| crystal | space group | theory | remark | result | experiment |
|---|---|---|---|---|---|
| TiLi2N2 | P-3m1, No. 164 | r²SCAN | - | ΔH_f -1.23 eV atom⁻¹ | - |
| Ti3NiCu2 | P4/mmm | r²SCAN | - | net magnetization 0.57 μB per atom | - |
| Gd3O4Br | R-3m | BEEF-vdW | the magnetic order is undecided | largest local moment 6.76 μ_B; saturation magnetic polarisation J_s 0.57 T; lowest energy among non-FM spin configurations, referenced to FM -4 meV per magnetic atom | - |
| Li2W2O7 | I4/mmm | HSE | - | computed E_g 2.42 eV | Li2W2O7 (P-1): optical gap 4.03 eV (powder, absorption onset in UV-Vis diffuse reflectance) |